DFT results

AgCrO2 (C2/m) by optB86b-vdW => maximum site-projected spin moment 2.730 Bohr magnetons
MgCdZn2O4 (Pm), -1.6% biaxial strain in the (001) plane by SevenNet-l3i5 (machine-learned potential) => atomic volume 13.2 Å3/atom
orthorhombic Sn₂CoAu (Imm2) by PET-OMat-S (machine-learned potential) => formation energy per atom -0.10 eV per atom
tetragonal molybdenum monoarsenide (MoAs) (I4₁md), on the lattice of NbAs by SCAN => density of states N(E) averaged over approximately EF ± 0.2 eV 0.673 states/eV per atom, mean carrier speed at the Fermi energy 3.639 10⁵ m/s
willemite-II Si3N4 (I-43d), +3% biaxial strain in the (001) plane, other dimensions held by GFN1-xTB (tight binding) => elastic strain energy 26.57 meV atom⁻¹, average in-plane stress (tensile positive) 12.83 GPa
TaPO (P21/c) by MACE-MPA-0 (machine-learned potential) (remark: doubtful: it relaxed to a cell whose proportions differ from the given one's by over 8%) => VRH shear modulus G 37.70 GPa, polycrystalline Young's modulus (Hill) 102.0 GPa, νH 0.352, longitudinal sound velocity vl (polycrystalline) 4.342 km s⁻¹, shear sound speed (polycrystalline) 2.074 km s⁻¹, ΘD (elastic) 285.5 K
orthorhombic SnGeSi₂O₈ (Imm2), +1% biaxial strain in the (010) plane by DFT-PBEsol => hole effective mass mh* harmonically averaged over directions 1.294 m₀, elastic strain energy 3.987 meV atom⁻¹, average in-plane stress (tensile positive) 6.667 GPa
Sr3Zr2O7 (I4/mmm), on the lattice of Sr3Ru2O7 by DFT-r2SCAN => average nearest-neighbor distance 2.113 Å, mean distance between the zirconium site and the 6 closest atoms 1.999 Å
tetragonal HfTiPb₂O₆ (P4/mmm) by MACE-MPA-0 (machine-learned potential) => formation energy per atom -2.56 eV per atom
ScInAl2N4 (I-4), -3% biaxial strain in the (001) plane by GW (G0W0@PBE) => calculated energy gap 3.61 eV
trigonal AlScYN₃ (P3m1) by LDA (VWN) (remark: doubtful: the gap is so narrow that the bands may be inverted) => electron effective mass m* 0.28 m₀
Y2ScInN4 (I4/mmm), -1% biaxial strain in the (110) plane by PET-OMAD-S+D3(BJ) (machine-learned potential) => elastic strain energy 3.038 meV atom⁻¹, average in-plane stress (tensile positive) -3.783 GPa
Ti4AlC2Sn (P-6m2), +6.75% shear strain between [11-20] and [0001] by DFT-PBEsol => density of states N(E) averaged over approximately EF ± 0.2 eV 0.360 states/eV per atom, elastic strain energy 21.85 meV atom⁻¹, shearing stress (τ) 7.160 GPa
hexagonal boron monoarsenide (BAs) (P6₃/mmc) by PET-OMAD-S (machine-learned potential) => formation energy per atom 0.94 eV per atom
monoclinic ordered Ga₀.₇₅Al₀.₂₅P (Cm), +3% biaxial strain in the (001) plane by GFN1-xTB (tight binding) => atomic volume 23.0 Å3/atom
cubic perovskite calcium titanium trioxide by GW (G0W0@PBE) => calculated direct band gap 3.839 eV [lab value: CaTiO3 (orthorhombic perovskite, Pnma): smallest direct gap 3.5 eV (Gamma-Gamma, approximate)]
monoclinic Cu₅In₃O₄ (Pm), at 8 GPa by DFT-PBEsol => calculated energy gap 0.00 eV
tetragonal TiZrBa₂O₆ (P4/mmm), +3% uniaxial strain along [001] by rigid-ion Morse (force field) => elastic strain energy 8.663 meV atom⁻¹, applied uniaxial stress (σ > 0 for tension) 6.404 GPa
cubic diamond (carbon) by DFT-r2SCAN => calculated energy gap 4.33 eV [lab value: band gap 5.4 eV (diamond, 300 K)]
CsLaTi2Te6 (P-6m2) by SevenNet-l3i5 (machine-learned potential) => lowest optical phonon frequency at Γ (imaginary shown as negative) -55.70 cm-1
gallium monoselenide (GaSe), 2D sheet by DFT-r2SCAN (remark: doubtful) => hole effective mass mh* harmonically averaged over directions 2.854 m₀
monoclinic VTaO₅ (P2₁/m), +1% uniaxial strain along [100], other dimensions held by DFT-PBEsol => electron effective mass m* 2.36 m₀
tetragonal MgNaAs (P4/nmm), -2.25% biaxial strain in the (001) plane by DFT-PBEsol => elastic strain energy 5.669 meV atom⁻¹, average in-plane stress (tensile positive) -1.846 GPa
rhombohedral Bi₃SbTe₆ (R3m), +0.5% biaxial strain in the (001) plane by PBE+D3(BJ) => elastic strain energy 0.293 meV atom⁻¹, average in-plane stress (tensile positive) 0.301 GPa
cubic PbCa₃ (Pm3̄m) by DFT-PBE => mean carrier speed at the Fermi energy 2.403 10⁵ m/s
ReSSe, 2D sheet by DFT-PBEsol => density of states N(E) averaged over approximately EF ± 0.2 eV 0.532 states/eV per atom, average in-plane Young's modulus of the sheet 134.2 N/m
tetragonal CoFe₄ (I4/mmm) by PET-OMat-S (machine-learned potential) => atomic volume 11.5 Å3/atom
HgGaTe2 (R-3m), on the lattice of InGaTe2 by DFT-r2SCAN (remark: doubtful) => density of states N(E) averaged over approximately EF ± 0.2 eV 0.211 states/eV per atom
zinc-blende indium monoarsenide by r2SCAN+D3(BJ) (remark: without LO-TO splitting) => maximum zone-center phonon frequency (no LO-TO splitting) 214 cm-1 [lab value: highest zone-centre phonon 217 cm⁻¹ (at room temperature, by Raman scattering)]
cubic strontium hafnium selenide (SrHfSe₃) (Pm3̄m) by DFT-PBE (remark: doubtful: the gap is so narrow that the bands may be inverted) => hole effective mass mh* harmonically averaged over directions 0.469 m₀
cubic perovskite SrNbO3 (Pm-3m) by AM05 (remark: doubtful) => density of states N(E) averaged over approximately EF ± 0.2 eV 0.237 states/eV per atom
HfSeTe, 2D sheet, +1.2% biaxial strain in its plane by DFT-PBE (remark: doubtful: the gap is so narrow that the bands may be crossed or inverted) => calculated energy gap 0.03 eV